Computed values

At the r2SCANh level, BaCa2N2 (space group P-3m1) shows a calculated smallest direct gap of 2.01 eV, a mass per unit volume of 4.09 g/cc and an energy relative to the most stable decomposition products of 74 meV/atom.

At the HSE06+D3 level, I3P (space group P213) shows a volume per atom of 39 A^3/atom.

At the DFT (PBE) level, Al6C3N2 (space group R-3m) shows a volume per atom of 11 A^3/atom. Measurements on it find a volume of 11.08 Å³/atom (diffraction).

According to r2SCAN+U, BiCeF4Th (space group P63mc) (remark: the magnetic order is undecided) has a magnetic moment per atom of 0.1 μ_B/atom.